formula  symmetry  case  theory  remark  result  expt.
AlAuSe2  I-42d, #122  -  TASK  -  m_e* 0.15 m0  -
InAg2Au  P4/mmm, #123  -  DFT-LDA  without LO-TO splitting  highest-frequency Γ mode without LO–TO splitting 166 cm^-1  -
Ga2AlNO7  Cm, #8  -  r2SCAN meta-GGA  -  frequency of the lowest Γ-point optical mode (negative values denote imaginary frequencies) -118.6 cm^-1; relative permittivity ε_r (electronic contribution, averaged over directions) 3.173; zero-frequency electronic refractive index (directional average) 1.781  -
LiTaO3  Pm-3m  -  HSE06 hybrid DFT  -  calculated bandgap energy 3.81 eV  LiTaO3 (R3c): band gap 4.7 eV
W2ZrS2Se4  P-3m1, #164  -  LDA (VWN)  -  density of states within about 0.2 eV of the Fermi energy 0.347 states/eV per atom  -
AlNb2TiC2  P3m1, #156  -  DFT (PBEsol)  -  bulk modulus K 196 GPa  -
ScGd3O  Pm-3m, #221  +1.2% biaxial strain in the (001) plane  MACE-MPA-0 (machine-learned potential)  not the ground state  energy difference ΔE with respect to the unstrained lattice 2.310 meV per atom; mean in-plane stress (negative in compression) 1.268 GPa  -
Pd3Ti5  P4/mmm, #123  -  HSE06 hybrid DFT  -  calculated bandgap energy 0.00 eV  -
alpha-Sn  -  +3% biaxial strain in the (001) plane  r2SCAN+D3(BJ)  -  cell volume per atom 35.9 Å^3/atom  unstrained Sn (Fd-3m): volume 34.19 Å³/atom (diffraction)
4H-ZnS  P63mc, #186  -1.2% uniaxial strain along [11-20]  r2SCAN meta-GGA  -  calculated bandgap energy 2.71 eV  unstrained ZnS (4H, P63mc): band gap 3.85 eV
GaGeS  R-3m, #166  -  rev-vdW-DF2  -  heat of formation -0.44 eV per atom  -
Sr3Mg3As4P2  P-62m, #189  -  TASK  -  calculated bandgap energy 0.00 eV  -